Computed values

At the PBE level, MgO₄SnZn₂ (space group P-42m, no. 111) shows a calculated lowest direct bandgap of 0.976 eV. According to PW91, antifluorite dilithium oxide ((111) plane strained biaxially by -1.6%) has a calculated lowest direct bandgap of 5.549 eV. According to HSE06, Hg₂Mg₃S₄Se (space group R3m, no. 160) ((0001) plane strained biaxially by +2%) has a calculated lowest direct bandgap of 1.133 eV. According to r²SCAN, Hf₂O₈ScTa (space group I-4, no. 82) has a calculated lowest direct bandgap of 4.479 eV. According to HSE06@PBE, a nanosheet of ClPW (+1% in-plane biaxial strain) has a calculated lowest direct bandgap of 1.519 eV. According to HSE06@PBE, F₄GaTl (space group I-4m2, no. 119) has a calculated lowest direct bandgap of 6.104 eV. At the HSE06@PBE level, 3R-MoSSe (under biaxial strain of +2% in the (0001) plane, other dimensions fixed) shows a calculated lowest direct bandgap of 1.898 eV. According to PBE, rhombohedral AlBiO₃ (space group R3c, no. 161) has a calculated lowest direct bandgap of 3.047 eV. At the WC level, AgSScTe (space group Pmm2, no. 25) (remark: doubtful: the gap is so narrow that the bands may be crossed or inverted) shows a calculated lowest direct bandgap of 0.224 eV. According to HSE06@PBE, ordered Sn₀.₅Ge₀.₅O₂ (space group C2/m, no. 12) has a calculated lowest direct bandgap of 4.018 eV. At the HSE06@PBE level, orthorhombic calcium dichloride (space group Pnnm, no. 58) ((010) plane strained biaxially by +1.2%) (remark: doubtful: the cell may not be fully relaxed) shows a calculated lowest direct bandgap of 6.833 eV. Experimentally, unstrained CaCl2 (Pnnm) has a band gap of 10.5 eV (single crystal, XPS and quantum yield). According to GW (G₀W₀@LDA), indium monophosphide has a calculated lowest direct bandgap of 1.004 eV. Measurements on it find a band gap of 1.34 eV (298 K). At the B3LYP level, O₅TiW (space group I4mm, no. 107) (external pressure of 16 GPa) shows a calculated lowest direct bandgap of 2.530 eV. At the r²SCAN level, BaHf₂O₆Pb (space group Pmm2, no. 25) shows a calculated lowest direct bandgap of 4.214 eV. According to B3LYP, InScS3 (space group P63/mmc) has a calculated lowest direct bandgap of 2.485 eV. At the GLLB-SC level, ordered Ga₀.₇₅Al₀.₂₅N (space group P3m1, no. 156) ((0001) plane strained biaxially by +1%) shows a calculated lowest direct bandgap of 3.932 eV. Experiment gives Ga0.75Al0.25N (alloy, P63mc) a band gap of 3.95 eV (film, 106 nm, 300 K, spectroscopic ellipsometry).